Simulation summary

compound	space group	case	method	result	experimental value
monoclinic W₃AsTe₅	C2/m, monoclinic	-	HSE06 hybrid DFT	computed band-gap energy 0.00 eV	-
cubic ordered Ba₀.₂₅Ca₀.₇₅Se	Pm3̄m, cubic	-	r2SCAN meta-GGA	weight loss as selenium in the first decomposition step 41.3 %	-
tetragonal InZn₂Os₂	I4/mmm, tetragonal	-	r2SCAN meta-GGA	mean atomic volume 14.9 Å^3/atom	-
tetragonal ZnCuTlS₂	I4̄m2, tetragonal	-	r2SCAN meta-GGA	formation energy per atom -0.54 eV/atom	-
trigonal CrLi₄S₂Br₃	P3̄m1, trigonal	-	r2SCAN meta-GGA	formation energy per atom -1.53 eV/atom	-
Ta2MnB2	P4/mbm	-	DFT (PBE)	formation energy per atom -0.70 eV/atom	-
witherite (BaCO₃)	Pnma, orthorhombic	-	HSE06 hybrid DFT	computed smallest direct gap 6.27 eV	-
orthorhombic Sc₂S₃	Immm, orthorhombic	-	diffusion Monte Carlo on cohesion (with LDA's fixed nodes, against r²SCAN)	DMC correction to the cohesive energy -0.06 eV/atom	-
trigonal Cu₃Li₄PS₃	P3m1, trigonal	spin-unpolarized	r2SCAN meta-GGA	formation energy per atom -0.68 eV/atom	-
RbVI3	P63/mmc	-	r2SCAN meta-GGA	mean atomic volume 38.7 Å^3/atom	RbVI3 (P63cm): volume = 37.76 Å³/atom (diffraction)
tetragonal AcOI	P4/nmm, tetragonal	-	HSE06 hybrid DFT	computed smallest direct gap 4.78 eV	-
orthorhombic VPS₃	Cmc2₁, orthorhombic	-	r2SCAN meta-GGA	magnetic moment 0.00 μ_B/atom	-